First-principles data

| compound | space group | case | functional | remark | result | experiment |
|---|---|---|---|---|---|---|
| AlGa3As3Sb | #160 | - | PET-MAD-S 1.6 (machine-learned potential) | - | energy of formation -0.40 eV per atom | - |
| HgCd2S2Te | #119 | - | RPA@r²SCAN | - | energy of formation -0.51 eV per atom | - |
| NiNb | #11 | - | HSE06 | - | volume 14.0 Å³ per atom | - |
| Hf3Se2 | #139 | - | LDA | without LO-TO splitting | top optical phonon 203 cm⁻¹ | - |
| Bi4SSe3Te2 | #160 | - | r²SCAN+D3(BJ) | - | volume 30.3 Å³ per atom | - |
| ZnIrSr2 | #38 | - | SCAN | - | calculated band gap 0.00 eV | - |
| NaCl-type tin monoarsenide | - | under 4 GPa | PBEsol | - | Poisson's ratio (Hill average) 0.317; longitudinal speed of sound in a polycrystal 4.463 km/s; transverse speed of sound in a polycrystal 2.312 km/s; elastic Debye temperature 274.0 K | SnAs (Fm-3m) at ambient pressure: Debye temperature = 235 K (calorimetric) |
| PtLa2Te | #166 | - | r²SCAN+rVV10 | - | density of states within about 0.2 eV of the Fermi level 0.553 states/eV per atom; mean Fermi velocity 3.001 10⁵ m/s | - |
| TaWSe2Te2 | P3m1 | +1% biaxial strain in the (0001) plane | r²SCAN+rVV10 | - | lowest optical phonon at the zone centre (negative if imaginary) 18.97 cm⁻¹ | - |
| Ba2LiAuAs2 | P-6m2 | +2% biaxial strain in the (10-10) plane, other dimensions held | PET-OMat-S (machine-learned potential) | without LO-TO splitting | top optical phonon 317 cm⁻¹ | - |
| common salt | #194 | - | PBEsol | - | mean electronic relative permittivity 2.228; long-wavelength refractive index (mean over directions) 1.493; birefringence (extraordinary less ordinary index) 0.033 | NaCl (Fm-3m): electronic permittivity = 2.34; NaCl (phase not stated): refractive index = 1.544 (single crystal, typical value) |
| Ba2Sb2O7 | #74 | - | r²SCAN+D3(BJ) | - | volume 14.7 Å³ per atom | - |
| Ga2Se2Te | I41md | -0.5% uniaxial strain along [001] | r2SCAN | - | lowest optical phonon at the zone centre (negative if imaginary) 45.18 cm⁻¹; mean electronic relative permittivity 6.266; long-wavelength refractive index (mean over directions) 2.503; birefringence (extraordinary less ordinary index) -0.097 | - |
| Ti2N2O | #139 | lattice parameters set to Zr2N2O values | r2SCAN | - | mean distance to the nearest neighbour 2.040 Å; mean distance from the Ti site to its 5 nearest neighbours 2.122 Å | - |
| FrRbK2OI2 | I4mm | - | r²SCAN+D3(BJ)-ATM | - | energy of formation -1.63 eV per atom | - |
| half-Heusler RhHfAs | - | - | WC | - | calculated band gap 0.26 eV | - |
| Ba4CaSe5 | R-3m | +2.25% shear strain between [0001] and [1-100] | PBEsol | - | mean distance to the nearest neighbour 3.155 Å; shortest distance from Se to its first shell of neighbours 3.011 Å; longest distance from Se to its first shell of neighbours 3.268 Å | - |
| YSr2SbO6 | #12 | lattice parameters set to Sr2ScSbO6 values | HSE06 | - | mean distance to the nearest neighbour 2.060 Å; mean distance from the Y site to its 6 nearest neighbours 2.162 Å | - |
| PdFr2H6 | #225 | under 2 GPa | TASK | - | calculated band gap 4.76 eV | - |
| Sn3Ga3AuCu2Zr3 | #2 | - | PBEsol | - | longitudinal speed of sound in a polycrystal 4.529 km/s; transverse speed of sound in a polycrystal 2.387 km/s; elastic Debye temperature 303.7 K | - |
| trilithium niobate | #139 | -1.5% (110) biaxial strain | r2SCAN | - | energy relative to the unstrained cell 3.181 meV/atom; mean in-plane stress, positive in tension -3.884 GPa | - |
| RhMoVTa | #216 | - | PBEsol | - | resistivity at 300 K 47.9 μΩ cm | - |
| molybdenum diphosphide | #12 | - | MACE-MPA-0 (machine-learned potential) | - | volume 14.8 Å³ per atom | - |
| Ag7Ni | #225 | - | EAM (force field) | - | volume 16.5 Å³ per atom | - |